r2SCAN meta-GGA predicts that MgTiCuIn [P4mm, No. 99] has a theoretical E_gap of 0.0 eV.
DFT (PBEsol) gives YRuCu [C2/m, No. 12] a N(E) within ~0.4 eV of EF of 0.668 states/eV per atom.
PBEsol+DMFT predicts that Ba3MnSn2O9 [P-3m1] has a highest long-lived on-site d-electron moment in the paramagnetic (PM) phase of 3.003 Bohr magnetons and a maximum instantaneous local moment of a d shell of 3.200 Bohr magnetons.
vdW-DF-cx gives the (001) surface of CaMg4Au2 [P42/mnm] (8.9 Å film) a N(E) within ~0.2 eV of EF of 0.307 states/eV per atom.
HSE12 gives Ti4Zr2CoRh5 [I4/mmm] a magnetization M of 0.1 μB/atom.
HSE12s gives a (100)-oriented BaPdGe3 surface [I4mm, No. 107] (6.8-Å-thick slab) a work function Φ of 3.7 eV.
r2SCAN meta-GGA gives substitutional Ru on the Zr site (RuZr) (12-fold site) in Zr5Te4 [I4/m, No. 87] (on 1 of 15 sublattice sites) a substitutional energy of 1.1 eV.
PET-OMat-S+D3(BJ) (machine-learned potential) predicts that dreyerite (bismuth vanadium tetraoxide) has a polycrystalline shear modulus in the Voigt-Reuss-Hill approximation of 35.94 GPa, a Young's modulus (Voigt–Reuss–Hill average) of 98.20 GPa, an elastic stiffness constant C11 of 206.8 GPa, an elastic stiffness constant C12 of 46.57 GPa, an elastic stiffness constant C13 of 86.34 GPa and an elastic stiffness constant C33 of 271.4 GPa.
DFT (PBEsol) gives a two-dimensional (2D) nanosheet of SrThBr6 an electron affinity χ of 4.1 eV.
r²SCAN+rVV10 gives a (110)-oriented V8Co surface [I4/mmm, No. 139] (6.2-Å-thick slab) a theoretical E_gap of 0.0 eV.
GLLB-SC predicts that Mg2CdHgTeSe3 [P1, No. 1] has a theoretical E_gap of 2.2 eV.
HSE06 hybrid DFT gives Co2Al3 [P-3m1] a theoretical E_gap of 0.0 eV.
HSE06 hybrid DFT predicts that the (010) surface of ZrVS4 [Pc] (18.1 Å film) has a largest single-site spin moment (m_max) of 1.780 Bohr magnetons.
sX-LDA gives a (10-10)-oriented SrCa2O3 surface [P-3m1, No. 164] (6.0-Å-thick slab) a theoretical lowest direct band-gap energy E_dir of 1.524 eV.
MS-PBEl gives substitutional Lu on the W site (LuW) in D019 WIr3 (on 1 of 6 sublattice sites) a N(E) within ~0.4 eV of EF of 0.450 states/eV per atom.
r2SCAN meta-GGA predicts that substitutional In on the Al site (InAl) in YAB (YAl3B4O12) (on 1 of 6 sublattice sites) has a cell length a of 9.377 Å, a lattice constant c of 7.389 Å, a mean dopant–neighbour distance over the 6 closest atoms of 2.109 Å and a change in average atomic volume of 4.101 %.
SG4 gives a neutral Si vacancy (site 1 of 3) in Ta2TiSi3C6 [P3m1] (36-atom cell) a N(E) within ~0.4 eV of EF of 0.373 states/eV per atom.
HSE06 hybrid DFT predicts that substitutional P on the N site (PN) (site 2 of 3) in In2Ga3N5 [I-4m2, No. 119] (on 1 of 25 sublattice sites) has a theoretical largest energy gap near the Fermi level of 1.380 eV and a theoretical E_LUMO − E_HOMO of 1.380 eV. Measurements on In2Ga3N5 (alloy, P63mc) find a band gap of 2.05 eV (film, optical transmission).
vdW-DF-C09 predicts that a (100)-oriented Sc4CNO2 surface [I4/mmm, No. 139] (4.5-Å-thick slab) (remark: doubtful) has a N(E) within ~0.2 eV of EF of 0.291 states/eV per atom.
HSE06+D3 predicts that a two-dimensional (2D) nanosheet of astatine (At) [Cmce, No. 64] (2L) has a cleavage energy Ecl of 0.2 J/m^2.
DFT (PBEsol) predicts that Ca4Ag3PdZn2 [C2, No. 5] has a theoretical E_gap of 0.0 eV.
GFN1-xTB (tight binding) gives the neutral Se vacancy (VSe) (site 3 of 4) in WTiMo2Se8 [Imm2, No. 44] (supercell size: 24 atoms) a N(E) within ~0.4 eV of EF of 0.495 states/eV per atom.
DFT-LDA gives a (11-20)-oriented HfCu2 surface [P6/mmm, No. 191] (12.7-Å-thick slab) a work function Φ of 4.5 eV.
HSE06 hybrid DFT predicts that the (10-10) surface of V2W7 [P-3m1] (3.8 Å film) (remark: doubtful) has a N(E) within ~0.2 eV of EF of 0.731 states/eV per atom.